Simulation summary

Crystal	Symmetry	System	Theory	Remark	Result	experiment
CaMn2O12Si4	C2, No. 5	-	r2SCAN	-	net magnetic moment 0.42 μB per atom	-
cubic cesium lead trichloride	-	-	r2SCAN	-	lattice constant a 5.676 Å; density 4.055 g/cm³; mean distance to the nearest neighbour 3.073 Å	a = 5.61 Å (cubic perovskite), density = 4.168 g/cm³ (cubic perovskite, 323 K, X-ray density)
SnGeSe2	-	sheet	rev-vdW-DF2	-	lattice constant a 4.055 Å; lattice constant b 4.433 Å; mean distance to the nearest neighbour 2.630 Å; height between the outermost atoms 8.434 Å; shortest distance from Sn to its first shell of neighbours 2.756 Å; longest distance from Sn to its first shell of neighbours 2.808 Å	-
ordered Hg0.5Cd0.5S	P63mc, No. 186	under +2.25% shear between [0001] and [11-20]	PW91	-	calculated band gap 0.19 eV	-
ordered Ga0.5Al0.5N	P3m1, No. 156	-	LDA	-	hole mass (harmonic mean over directions) 0.655 m_e	-
cubic perovskite caesium calcium bromide	Pm-3m, No. 221	-	PBE	-	hole mass (harmonic mean over directions) 1.444 m_e	-
molybdenum ditelluride (MoTe2)	-	two-dimensional structure, in-plane ε_xx = ε_yy = +2%	LDA	-	energy relative to the unstrained cell 8.977 meV/atom; mean in-plane stress, positive in tension 2.168 N/m	-
ordered PbTe0.75Se0.25	Pm-3m, No. 221	uniaxial strain ∥ [110]: -2%	PBEsol	-	density 8.425 g/cm³; mean distance to the nearest neighbour 3.165 Å; shortest distance from Se to its first shell of neighbours 3.165 Å; longest distance from Se to its first shell of neighbours 3.176 Å; mean transverse strain 0.672 %	-
CMoW	Pnc2, No. 30	uniaxial strain ∥ [100]: +1%	PBEsol	-	density of states within about 0.4 eV of the Fermi level 0.518 states/eV per atom; energy relative to the unstrained cell 1.441 meV/atom; uniaxial stress, positive in tension 4.002 GPa	-
LiMgPt4	P-6, No. 174	+1.2% (0001) biaxial strain	PBEsol	-	volume 14.9 Å³ per atom	-
ordered Ga1.5Al0.5AsBi	P3m1, No. 156	using the Ga3AlAs2Sb2 cell parameters	PBEsol	-	calculated band gap 0.00 eV	-
cobalt (Co)	Im-3m, No. 229	-	r2SCAN	-	density of states within about 0.2 eV of the Fermi level 0.966 states/eV per atom; mean Fermi velocity 4.868 10⁵ m/s; spin polarisation near the Fermi level -72.67 %; largest spin moment on one atom 1.995 μB; energy relative to the hcp structure -28.64 meV/atom	Co (Im-3m): ordered moment = 1.7 μB (film, for Co)
As2AuCo	P-3m1, No. 164	-	PBE	-	density of states within about 0.2 eV of the Fermi level 0.712 states/eV per atom; mean Fermi velocity 4.018 10⁵ m/s	-
AlNbRu2	P4/mmm, No. 123	uniaxial strain ∥ [100]: +2.4%	PBEsol	-	density of states within about 0.2 eV of the Fermi level 0.322 states/eV per atom	-
H2Pd2Th	P6/mmm, No. 191	-	r2SCAN	-	volume 13.6 Å³ per atom	-
Cu2SnP2Cl2	Fmm2	-	WC	doubtful: it includes the strain energy of another functional's geometry	formation energy -0.18 eV per atom	-
4H-carbon	-	-	LDA	-	volume 5.6 Å³ per atom	C (Fd-3m): volume = 5.67 Å³/atom (323 K, diffraction)
Ge2NiPt3Si2	Pm, No. 6	-	SevenNet-0 (machine-learned potential)	without LO-TO splitting	highest zone-center phonon frequency 326 cm⁻¹	-
ordered TiS1.5Te0.5	P3m1, No. 156	-2% (0001) biaxial strain	PBE+D3(BJ)	-	strain normal to the (0001) plane 0.769 %	-
InAlBi2	F-43m	-	MACE-MPA-0+D3(BJ) (machine-learned potential)	-	lowest optical phonon at the zone centre (negative if imaginary) 21.68 cm⁻¹	-
ordered Hf0.5Zr0.5TaW	Pmma, No. 51	-	LDA	-	volume 18.3 Å³ per atom	-
ordered Ge0.25Si0.75O2	P-4m2, No. 115	-	HSE06@PBE	-	calculated band gap 6.77 eV	-
ordered GaP0.4As0.4Sb0.2	Cm, No. 8	-4.5% biaxial strain parallel to (001), zero out-of-plane strain	GFN1-xTB (tight binding)	-	energy relative to the unstrained cell 49.30 meV/atom; mean in-plane stress, positive in tension -8.083 GPa	-
CdO2SeZr	P4/mmm, No. 123	-	PBEsol	-	formation energy -1.79 eV per atom	-